rev-vdW-DF2 run on zirconium molybdenum sulfide (ZrMoS4) (P2/m), pressurized to 4 GPa finished: volume = 18 Å³/atom
LDA run on CdSb (Pbca), -1.5% biaxial strain in the (001) plane finished: volume = 27 Å³/atom; vs measured: unstrained CdSb (Pbca): volume = 28.46 Å³/atom (diffraction)
PBEsol run on MgO6Sr2Te (P4/mmm), ordering with P4/mmm symmetry, 67% of pairs unlike finished: volume = 13 Å³/atom
AM05 run on t-hafnium oxide finished: volume = 11 Å³/atom; vs measured: HfO2 (P21/c): volume = 11.53 Å³/atom (diffraction)
PBEsol run on Cl2Li5PS4 (Amm2), biaxially strained by -0.5% in the (001) plane finished: volume = 18 Å³/atom
GFN1-xTB (tight binding) run on NbMo2S3Se3 (P3m1) finished: volume = 18 Å³/atom
PBE+D3 run on InGa3As3Sb (Cm), +4.5% uniaxial strain along [001] finished: volume = 27 Å³/atom
PBE+U run on europium tungsten boride (Eu2WB2) (P42/mnm) finished: volume = 21 Å³/atom
PET-OMAD-S (machine-learned potential) run on rubidium zinc arsenide (RbZn4As3) (P4/mmm) finished: volume = 22 Å³/atom; vs measured: volume = 22.52 Å³/atom (200 K, diffraction)
PBE run on lead zirconium titanium oxide (Pb3Zr2TiO9) (Amm2), biaxially strained by -1.5% in the (001) plane finished: volume = 14 Å³/atom
PBEsol run on BiNaSSe (I41md), biaxially strained by -0.5% in the (110) plane finished: volume = 24 Å³/atom
SevenNet-0 (machine-learned potential) run on Sn2Sb2Se5 (Cm), -1% uniaxial strain along [100] finished: volume = 30 Å³/atom
PBE run on CGe5Si6 (P3m1), pressurized to 2 GPa finished: volume = 20 Å³/atom
PBEsol run on Ba2FeVO6 (Pmm2) finished: volume = 12 Å³/atom
PBEsol run on Si5GeN8 (Pm), +2.4% uniaxial strain along [010] finished: volume = 11 Å³/atom
MACE-MPA-0 (machine-learned potential) run on H2O4SiZn (Pm) finished: volume = 8 Å³/atom
PBE run on ordered Ba0.5Sr0.5HfS3 (P-6m2) finished: volume = 25 Å³/atom
LDA run on ordered InTe0.25Se0.25S0.5 (P3m1) finished: volume = 28 Å³/atom
LDA run on B2 CdSc finished: volume = 20 Å³/atom
LDA run on GaAl3PAs3 (Pm) finished: volume = 22 Å³/atom
PBEsol run on silicon-XII finished: volume = 18 Å³/atom; vs measured: Si (Fd-3m): volume = 20.02 Å³/atom (298 K, diffraction)
r2SCAN run on CuPt-type GaAs0.5Sb0.5 finished: volume = 26 Å³/atom
r2SCAN run on Mg2Zn5O7 (R3m), at 8 GPa finished: volume = 11 Å³/atom
PBEsol run on Ag-In compound AgIn (P-6m2), biaxially strained by -2% in the (11-20) plane finished: volume = 20 Å³/atom
PBEsol run on Ag-Cu-In compound AgCuIn2 (Pmm2), pressurized to 4 GPa finished: volume = 18 Å³/atom
PBE run on Nb-Bi compound NbBi (I41md), biaxially strained by -1.6% in the (001) plane finished: volume = 23 Å³/atom
PBEsol run on R-niobium pentoxide (C2/m), uniaxial strain ∥ [100]: +2% finished: volume = 14 Å³/atom; vs measured: unstrained Nb2O5 (C2/m): volume = 14.64 Å³/atom (diffraction)
MACE-MPA-0 (machine-learned potential) run on In2ScBN4 (Cm) finished: volume = 13 Å³/atom
r2SCAN run on Ni-In-Sn compound NiInSn (F-43m) finished: volume = 20 Å³/atom
PET-MAD-S 1.6 (machine-learned potential) run on Ir3SeTe5 (Cm) finished: volume = 24 Å³/atom
MACE-MPA-0 (machine-learned potential) run on silver scandium selenide (AgScSe2) (I41/amd), uniaxial strain ∥ [110]: +2% finished: volume = 23 Å³/atom
LAK run on tin lead sulfide (SnPb2S3) (Immm), biaxially strained by +4.5% in the (001) plane finished: volume = 29 Å³/atom